We ran HSE06 on Ba2Pd3O5 in Cmmm (at 20 GPa) (remark: doubtful) and found that its theoretical band gap is 0.6 eV.
When Mo₄Ru₆CoNi in Cm, monoclinic (+1.5% uniaxial deformation along [001], cell otherwise fixed) is calculated with r2SCAN+rVV10, the theoretical band gap is 0.0 eV.
We ran LDA on CTe₂ (carbon ditelluride) in Pbcn, orthorhombic (at 0.5 gigapascals) and found that its theoretical band gap is 0.7 eV.
We ran r2SCAN+rVV10 on TiSn₃SSe₇ in Pm, monoclinic ((001) in-plane biaxial strain of -1.6%) and found that its theoretical band gap is 0.0 eV.
When ordered AlGeTe₀.₅Se₀.₅ in P2/m, monoclinic is calculated with r2SCAN0, the theoretical band gap is 2.3 eV.
When La₃SnN₂ in I4/mmm, tetragonal (at 3 gigapascals) is calculated with HSE06, the theoretical band gap is 0.0 eV.
When BiP (bismuth phosphide) in Pnma, orthorhombic (at 0.5 gigapascals) is calculated with HSE06, the theoretical band gap is 0.0 eV.
We ran SCAN on ordered Ga₀.₂Al₀.₈P₀.₂As₀.₈ in R3m, rhombohedral (sheared by +1.12% between the [11̄00] and [112̄0] axes) and found that its theoretical band gap is 1.5 eV.
When NbMoAl₆ in P4/mmm, tetragonal (under uniaxial strain of -3% in the [001] direction) is calculated with HSEsol, the theoretical band gap is 0.0 eV.
When GdMnSi in P4/nmm, tetragonal is calculated with r2SCAN+SOC, the theoretical band gap is 0.0 eV.
When zircon-type scandium vanadate ((001) in-plane biaxial strain of +3%) is calculated with HSE06, the theoretical band gap is 4.3 eV. When unstrained ScVO4 (I41/amd) is measured, the optical gap is 3.49 eV (77 K, lowest band of the luminescence excitation spectrum).
When ordered PbSe₀.₆Te₀.₄ in C2/m, monoclinic (at 1.5 gigapascals) is calculated with HSE06, the theoretical band gap is 0.8 eV.